Calculated properties

crystal; space group; system; functional; remark; result; experiment
ScCo2C; P6222, No. 180; -; GGA-PBEsol; -; heat of formation -0.40 eV/atom; -
Pt5Ni7; Pmmm, No. 47; -; MACE-MPA-0 (machine-learned potential); without LO-TO splitting; ω_max(Γ) 243 cm⁻¹; -
KTaN2; Fd-3m, No. 227; -; r²SCAN; -; calculated Eg 1.88 eV; KTaN2 (Pbca): band gap = 2.5 eV (powder, diffuse reflectance)
Zr2MnIr2RuAl2; P-4m2, No. 115; -; r²SCAN; doubtful; cell volume per atom 15.8 Å3/atom; -
HfSiO4; F-43m; -; SevenNet-l3i5 (machine-learned potential); -; cell volume per atom 23.4 Å3/atom; HfSiO4 (I41/amd): volume = 10.73 Å³/atom (diffraction)
Mg2Cd2S3Se; Cmm2; -; GAM; -; "mh* (harmonic average over directions) 0.539 m_0; G_Hill 19.22 GPa; modulus of elasticity (Hill average) 50.88 GPa; Voigt-Reuss-Hill Poisson ratio ν_VRH 0.324; vL (polycrystal) 4.529 km/s"; -
NiRhAl2; Imm2; on the lattice of NiAgAl2; LDA; -; "density of states N(E) averaged over approximately EF ± 0.2 eV 0.660 states/eV per atom; average Fermi velocity 3.725 10⁵ m/s"; -
In2AlP2As; P3m1, No. 156; biaxial ε∥ = -0.8%, (0001) plane; HSE06; -; CBM effective mass 0.11 m_0; -
Ba2Sc2O5; P4/mmm, No. 123; -; DD-PBE0; -; calculated Eg 3.44 eV; -
Al5P2As3; I-4m2; at 2 GPa; HSE06; -; ΔV/V -2.298 %; -
C4H10Cl2N10Zn; C2/c, No. 15; under 4 GPa; rVV10; doubtful; mh* (harmonic average over directions) 5.459 m_0; -
DyOF; R-3m; -; r²SCAN; -; "density of states N(E) averaged over approximately EF ± 0.2 eV 1.803 states/eV per atom; spin polarization near EF -100 %; largest local magnetic moment (spin contribution) 4.910 Bohr magnetons"; -
TiFeGa; I4mm, No. 107; keeping the VFeGa lattice; r²SCAN; -; "mean NN distance 2.435 Å; mean distance between the titanium site and the 13 closest atoms 2.669 Å"; -
SnSeTe; C2/m, No. 12; (100) plane strained biaxially by +1%, remaining dimensions unchanged; GGA-PBEsol; -; "mean NN distance 2.863 Å; shortest center-to-vertex distance in the Te coordination polyhedron 2.979 Å; longest Te–neighbour distance in the first coordination sphere 3.281 Å"; -
Hf3Ti2S5Se5; Cm, No. 8; -; HISS; -; calculated minimum direct band gap 1.030 eV; -
TaRu; Imma, No. 74; -; r²SCAN; -; "density of states N(E) averaged over approximately EF ± 0.2 eV 0.562 states/eV per atom; average Fermi velocity 4.569 10⁵ m/s"; -
Zn2SnAs3; Cc, No. 9; -; r²SCAN; -; cell volume per atom 24.1 Å3/atom; -
Lu2CN2O2; P63/mmc, No. 194; -; r²SCAN; -; heat of formation -2.41 eV/atom; -
Pd2Cu3In3; P-62m, No. 189; -; GGA-PBEsol; -; heat of formation -0.18 eV/atom; -
VNi5; C2/m; -; PET-OMat-S (machine-learned potential); -; lowest zone-center optical phonon frequency (negative if imaginary) 172.4 cm⁻¹; -
ordered Ga0.5Al0.5Sb; Pmm2, No. 25; -; PET-OMAD-S+D3(BJ) (machine-learned potential); -; "vL (polycrystal) 4.258 km/s; polycrystalline transverse sound velocity 2.346 km/s; Debye temperature (elastic) 256.8 K"; -
FeOI; P2/c, No. 13; -; BEEF-vdW; -; largest local magnetic moment (spin contribution) 3.650 Bohr magnetons; -
Ga3AlSe3S; P3m1, No. 156; (0001) plane strained biaxially by +1.5%, remaining dimensions unchanged; r²SCAN+D3(BJ); -; "elastic strain energy 4.133 meV atom⁻¹; direction-averaged in-plane stress σip (positive for tension) 1.935 GPa"; -
Pd8CuAuIn6; I4/mmm; -1.5% uniaxial strain along [100], other dimensions held; r²SCAN; -; "density of states N(E) averaged over approximately EF ± 0.4 eV 0.323 states/eV per atom; elastic strain energy 2.643 meV atom⁻¹; uniaxial stress σ (positive in tension) -3.323 GPa"; -
MnIr2Zn; R-3m, No. 166; -; r²SCAN; -; cell volume per atom 13.6 Å3/atom; -
Ba2LaRuO6; R-3, No. 148; -; WC; -; largest local magnetic moment (spin contribution) 1.744 Bohr magnetons; Ba2LaRuO6 (P-1): ordered moment = 1.96 μB (powder, for Ru, neutron diffraction)
CsMg3ZnSbAs2; Pmm2, No. 25; -; HSE06; -; "ρ 4.034 g/cc; mean NN distance 2.804 Å; length of lattice vector a 4.435 Å; unit-cell edge length b 4.527 Å; cell length c 11.13 Å; mean distance between the antimony site and the 8 closest atoms 2.904 Å"; -
Eu4Sb2O; I4/mmm; +2.4% biaxial strain in the (001) plane; HSE06; -; largest local magnetic moment (spin contribution) 6.734 Bohr magnetons; -
FeWS2Se2; C2/m, No. 12; keeping the SnWS2Se2 lattice; r²SCAN; -; net spin moment 0.61 Bohr magnetons per atom; -
Cd5Hg3S7Te; Cm, No. 8; -; r²SCAN; -; cell volume per atom 26.8 Å3/atom; -
Mn2Co3Pt2Ni; I-4m2, No. 119; -; PET-OMat-S (machine-learned potential); -; heat of formation -0.13 eV/atom; -
Nb4V; I4/m, No. 87; -; r²SCAN; -; "ρ 8.203 g/cc; mean NN distance 2.776 Å; length of lattice vector a 7.254 Å; cell length c 3.252 Å; mean distance between the vanadium site and the 8 closest atoms 2.776 Å"; -